Calculated properties

Task: estimate the PW91 result for a 2D sheet of GeSe2 (remark: without LO-TO splitting).
Answer: highest optical phonon frequency at Γ 286 cm^-1

Task: estimate the DFT (PBEsol) result for Li3Pt in Fm-3m (remark: without LO-TO splitting).
Answer: highest optical phonon frequency at Γ 415 cm^-1

Q: What does PET-MAD-S 1.6 (machine-learned potential) give for SrHfBr2 in P-3m1 (remark: without LO-TO splitting)?
A: The highest optical phonon frequency at Γ is 132 cm^-1.

Task: estimate the PBE+D3(BJ) result for BaBiSe2Br in I4mm (remark: without LO-TO splitting).
Answer: highest optical phonon frequency at Γ 175 cm^-1

Q: What does DFT-LDA give for w-AlN (with the lattice vectors of GaN) (remark: without LO-TO splitting)?
A: The highest optical phonon frequency at Γ is 668 cm^-1.
Experiment gives AlN (F-43m) a highest zone-centre phonon of 646 cm⁻¹ (film, infrared spectroscopic ellipsometry).

Q: What does MACE-MPA-0 (machine-learned potential) give for Pb2ZrSnO6 in Pmm2 (remark: without LO-TO splitting)?
A: The highest optical phonon frequency at Γ is 662 cm^-1.

Task: estimate the DFT (PBEsol) result for KZnInH6 in P-6m2 (remark: without LO-TO splitting).
Answer: highest optical phonon frequency at Γ 1742 cm^-1

Q: What does SevenNet-l3i5 (machine-learned potential) give for CdMn2ZnTe4 in R3m (remark: without LO-TO splitting)?
A: The highest optical phonon frequency at Γ is 191 cm^-1.

Task: estimate the DFT (PBEsol) result for Cd3HgSTe3 in Pm (remark: without LO-TO splitting).
Answer: highest optical phonon frequency at Γ 262 cm^-1

Task: estimate the DFT-LDA result for CdZnTe2 in P-4m2 (remark: without LO-TO splitting).
Answer: highest optical phonon frequency at Γ 183 cm^-1

Task: estimate the rev-vdW-DF2 result for CdI2-type HfSe2 (remark: without LO-TO splitting).
Answer: highest optical phonon frequency at Γ 212 cm^-1

Q: What does DFT (PBEsol) give for wurtzite ZnTe in P63mc (-3% uniaxial strain along [0001]) (remark: without LO-TO splitting)?
A: The highest optical phonon frequency at Γ is 194 cm^-1.
Experimentally, unstrained ZnTe (zinc blende, F-43m) has a highest zone-centre phonon of 177 cm⁻¹ (single crystal, 300 K, off-resonance Raman).

Q: What does DFT (PBEsol) give for Mg2HgZnO4 in P4mm (remark: without LO-TO splitting)?
A: The highest optical phonon frequency at Γ is 556 cm^-1.

Q: What does SevenNet-0 (machine-learned potential) give for a sheet of TaSTe (+2% biaxial strain in its plane) (remark: without LO-TO splitting)?
A: The highest optical phonon frequency at Γ is 247 cm^-1.

Task: estimate the RPBE result for TiCu2Al in P4/mmm (remark: without LO-TO splitting).
Answer: highest optical phonon frequency at Γ 312 cm^-1

Q: What does PET-OMAD-S+D3(BJ) (machine-learned potential) give for GaAlN2 in R3m (remark: without LO-TO splitting)?
A: The highest optical phonon frequency at Γ is 716 cm^-1.